rSCAN run on AlCuRu (F-43m, #216) finished: volume = 14.9 Å³ per atom
PET-OMat-S (machine-learned potential) run on 4H-Si (P63/mmc) finished: bulk modulus = 90 GPa; vs measured: Si (diamond, Fd-3m): bulk modulus 99 GPa
PBE+U run on V4Ca3NaO12 (R-3, #148) finished: magnetic moment = 0.15 μB per atom
GGA-PBE run on M'-YTaO4 (P2/c), -0.8% biaxial strain in the (001) plane finished: theoretical band gap = 4.02 eV; vs measured: unstrained YTaO4 (P2/c): band gap 5.1 eV (powder, absorption edge and luminescence excitation)
r2SCAN meta-GGA run on cubic calcium zirconate (Pm-3m, #221), at p = 1.5 GPa finished: theoretical band gap = 3.92 eV
r2SCAN meta-GGA run on palladium diselenide (PdSe2), nanosheet finished: theoretical band gap = 1.56 eV
GGA-PBE run on AlYN2 (P3m1, #156), ε_biax = -1.6% in the (0001) plane finished: electron effective mass = 0.34 electron masses
GGA-PBEsol run on Te3SeO12 (P4/m, #83), at p = 2.5 GPa finished: change in volume = -1.695 %
WC run on germanium monosulfide (GeS), nanosheet, biaxially strained in plane by +1.2% (remark: doubtful) finished: electron effective mass = 0.19 electron masses
GGA-PBEsol run on cubic BaTiO3 (Pm-3m), +0.75% shear strain between [110] and [001] finished: energy relative to the unstrained cell = 0.160 meV/atom, shear stress = 0.948 GPa
MACE-MPA-0+D3(BJ) (machine-learned potential) run on ordered W0.5Mo0.5S0.5Se1.5 (P3m1, #156), uniaxially strained by -0.8% along [11-20] finished: energy relative to the unstrained cell = 0.815 meV/atom, uniaxial stress, positive in tension = -1.673 GPa
MACE-MPA-0 (machine-learned potential) run on ordered In0.5Ga0.25Al0.25Sb (R3m, #160) finished: shear modulus (Hill average) = 20.43 GPa, Young's modulus (Hill average) = 53.12 GPa, elastic constant C11 = 76.84 GPa, elastic constant C12 = 30.15 GPa, elastic constant C13 = 25.14 GPa, elastic constant C33 = 84.70 GPa
MACE-MPA-0 (machine-learned potential) run on AlTa (P4/mmm, #123) finished: volume = 16.7 Å³ per atom
r²SCAN+D3(BJ) run on MgSn5O6 (P4mm, #99) finished: theoretical band gap = 0.56 eV
PBE+D3(BJ) run on ZrSSe (P3m1) finished: formation energy = -1.52 eV per atom
GGA-PBE run on wurtzite CdS (P63mc) (remark: without LO-TO splitting) finished: highest zone-center phonon = 282 cm⁻¹; vs measured: CdS (F-43m): highest zone-centre phonon 246 cm⁻¹ (film, 4.1 nm, 100 K, in situ resonant Raman)
GGA-PBEsol run on ordered K0.5Rb0.5BiF4 (P2/m, #10) finished: density = 5.453 g/cm³, mean distance to the nearest neighbour = 2.381 Å, lattice constant a = 7.185 Å, lattice constant b = 4.144 Å, lattice constant c = 7.499 Å, β of the conventional cell = 108.7 °
PET-OMat-S (machine-learned potential) run on Sb3N5 (Cmcm), +1.2% uniaxial strain along [001] finished: energy relative to the unstrained cell = 1.535 meV/atom, uniaxial stress, positive in tension = 2.853 GPa
GGA-PBE run on rutile germanium dioxide (P4_2/mnm, #136), uniaxially strained by -0.75% along [001] finished: theoretical band gap = 1.71 eV; vs measured: unstrained GeO2 (rutile, P42/mnm): band gap 4.68 eV
LDA (VWN) run on ordered In0.5Al0.5N (P3m1, #156) finished: theoretical smallest direct gap = 0.873 eV; vs measured: In0.5Al0.5N (alloy, wurtzite, P63mc): optical gap 2.56 eV (film, sputtered on sapphire, degenerate n-type 10^20-10^21 cm-3, Burstein-Moss shifted)
r2SCAN meta-GGA run on Ni8CN (Fm-3m), on the lattice of Fe8CN finished: density of states within about 0.2 eV of the Fermi level = 1.468 states/eV per atom, spin polarisation near the Fermi level = -74.59 %, largest spin moment on one atom = 0.852 μB
GGA-PBEsol run on zinc tin nitride (ZnSnN2) (Ima2, #46) (remark: doubtful: it includes the strain energy of another functional's geometry) finished: energy relative to the R3m order = -47.54 meV/atom
LAK run on GaIn2BN4 (Pm, #6) finished: volume = 12.2 Å³ per atom
GGA-PBE run on spinel copper cobaltite finished: formation energy = -0.98 eV per atom